DFT results

[PBE+D3(BJ)] BrPZn₂ (No. 160), two-dimensional structure, 2 layers thick (remark: doubtful): ionization potential = 4.11 eV
[PBE] As₁₂Fe₂Ir₂La (No. 12): density of states within about 0.4 eV of the Fermi level = 0.292 states/eV per atom
[PET-OMAD-S (machine-learned potential)] TiMoSe4 (P-6m2), Sc substituting for Mo, 1 in 4 (remark: doubtful: it includes the strain energy of another functional's geometry): substitution energy = -0.56 eV
[PBEsol] ordered Hf₀.₅Zr₀.₅O₂(010) surface (No. 11), film thickness 7.1 Å: calculated smallest direct gap = 3.549 eV
[PBE] NiRuSi₂ (No. 31): shear modulus (Hill average) = 111.9 GPa, Young's modulus (Hill average) = 281.5 GPa, Poisson's ratio (Hill average) = 0.258, longitudinal speed of sound in a polycrystal = 7.056 km/s, transverse speed of sound in a polycrystal = 4.029 km/s, elastic Debye temperature = 566.8 K
[PBEsol] CaCu5-type LaCu5 (P6/mmm): volume = 15.2 Å³ per atom
[PBEsol] BaCa2Sb2 (P-3m1), (11-20) surface, 7.6 Å film: electron affinity = 2.39 eV
[HSE03] tetragonal STO(100) surface, film thickness 11.1 Å: ionization potential = 7.04 eV [measured: SrTiO3 (cubic perovskite, Pm-3m): ionisation energy 7.5 eV ((001) face, photoelectron spectroscopy)]
[MACE-MPA-0 (machine-learned potential)] MoPb₂(0001) surface (No. 180), film thickness 12.6 Å: surface energy = 0.44 J/m²
[PBE] MoSi₆W₂ (No. 69), As_Si defect (next to 1 Mo, 5 Si and 4 W), 1 out of 18: density of states within about 0.4 eV of the Fermi level = 0.166 states/eV per atom
[MS2] LaSi₄Ti₃ (No. 6), Sb_Si defect (site 3 of 4), with 6.25% antimony: density of states within about 0.4 eV of the Fermi level = 0.584 states/eV per atom
[rev-vdW-DF2] In2S2Te (C2): calculated band gap = 0.00 eV
[r2SCAN] ordered Hf₀.₅Zr₀.₅S₂ (No. 12), two-dimensional structure, 2 layers thick: electron affinity = 5.25 eV
[SCAN] ZnCdSn2O6 (Cm): energy of formation = -1.69 eV per atom
[LDA] AsBGa₂Sb₂(100) surface (No. 44), film thickness 4.0 Å: electron affinity = 4.01 eV
[PBE+D3(BJ)] CrO₃ (chromium(VI) oxide) (No. 40), Nb_Cr defect, 1 out of 8: lattice constant a = 5.842 Å, lattice constant b = 8.624 Å, lattice constant c = 4.713 Å, mean distance from the doped site to its 4 nearest neighbours = 1.869 Å, change in volume per atom = 0.806 %
[HSE06@PBE] 2H-tin(IV) sulfide (No. 164), two-dimensional structure, 2 layers thick: electron affinity = 4.98 eV [measured: SnS2 (P-3m1): electron affinity 4.16 eV (single crystal, 300 K, slight surface contamination, possible band bending, XPS and IPES)]
[PBE] GePtRuSi(001) surface (No. 4), film thickness 4.9 Å: mean distance to the nearest neighbour = 2.433 Å, distance between the film's outermost nuclei = 3.398 Å, shortest distance between two atoms = 2.366 Å
[HSE06@PBE] Pb4Se3S, sheet: ionization potential = 4.61 eV
[PBEsol] S₃SeSnV, two-dimensional structure (remark: doubtful: the cell and its end members may not have kept one structure): energy of mixing from VSnSe4 and VSnS4 as such sheets = -11.23 meV/atom
[PBE] ordered In₀.₅Ga₀.₅AlO₃ (No. 146), Ge_Al defect (site 2 of 2), 1 out of 8: calculated widest gap near the Fermi level = 2.481 eV, calculated gap between filled and empty levels = 0.000 eV
[PBEsol] layered LiO₂Ti(112̄0) surface, film thickness 8.6 Å: surface energy = 1.72 J/m²
[r2SCAN] ordered In₀.₂Ga₀.₄Al₀.₄P (No. 44): calculated widest gap near the Fermi level = 1.747 eV, calculated gap between filled and empty levels = 1.747 eV
[PBE] CoFeSi₄ (No. 166), neutral Fe_Co defect, 24-atom simulation cell: density of states within about 0.4 eV of the Fermi level = 0.634 states/eV per atom
[PBE] HfO₆SnZn₂ (No. 146): calculated widest gap near the Fermi level = 2.504 eV, calculated gap between filled and empty levels = 2.504 eV
[PBEsol+D3] Ga2Al3AsSb4 (R3m), (11-20) surface, 8.6 Å film (remark: doubtful: it includes the strain energy of another functional's geometry): surface energy = 0.75 J/m²
[HSE06@PBE] InKS₂(110) surface (No. 122), film thickness 5.1 Å: electron affinity = 2.06 eV
[WC] keatite (silicon dioxide) (No. 96), (001) surface plane, film thickness 9.1 Å: ionization potential = 7.92 eV [measured: SiO2 (amorphous): ionisation energy 9.4 eV]
[r2SCAN] AuIn₄(110) surface (No. 68), film thickness 8.5 Å (remark: doubtful): density of states within about 0.2 eV of the Fermi level = 0.350 states/eV per atom
[PET-OMat-S (machine-learned potential)] ordered Sn₀.₇₅Si₀.₂₅C (No. 215), Ga_Sn defect, 1 out of 12: substitution energy = -0.15 eV
[PBE] MoN₃W₂(101̄0) surface (No. 189), film thickness 17.2 Å: calculated band gap = 0.00 eV
[PBE+D3(BJ)] ordered InSe₀.₅S₀.₅ (No. 164): hole mass (harmonic mean over directions) = 0.190 m_e, shear modulus (Hill average) = 15.75 GPa, Young's modulus (Hill average) = 40.19 GPa, elastic constant C11 = 69.14 GPa, elastic constant C12 = 23.34 GPa